Simulation summary

| Crystal | Symmetry | Functional | V/N [A^3/atom] | experiment |
|---|---|---|---|---|
| CuAlSe₂ (copper aluminum diselenide) | #84 | r2SCAN meta-GGA | 26.4 | CuAlSe2 (I-42d): volume 21.54 Å³/atom (diffraction) |
| CsScMnBr₆ | #149 | CHGNet 0.3.0 (machine-learned potential) | 38.8 | - |
| Nb₆Mo₅Ru | #71 | r2SCAN meta-GGA | 16.5 | - |
| TiS₂I₂ | #2 | rVV10 | 28.6 | - |
| Fe₂Co₄CGe₂ | #139 | GGA-PBEsol | 10.2 | - |
| SrN (strontium mononitride) | #12 | r2SCAN meta-GGA | 21.5 | - |
| Y₃Al₂N₅ | #71 | SevenNet-0 (machine-learned potential) | 12.6 | - |
| rock-salt CdS | Fm-3m | HSE06 hybrid DFT | 20.3 | CdS (F-43m): volume 24.81 Å³/atom (diffraction) |
| SrTiN₂ | #129 | HSE06 hybrid DFT | 14.4 | - |
| HfTiSi | #189 | PET-OMat-S (machine-learned potential) | 17.3 | - |
| MgZn5Se4Te2 | P31m | PET-OMAD-S (machine-learned potential) | 24.9 | - |
| ordered Mg₀.₅Cd₀.₅Se | #115 | HSE06 hybrid DFT | 27.6 | - |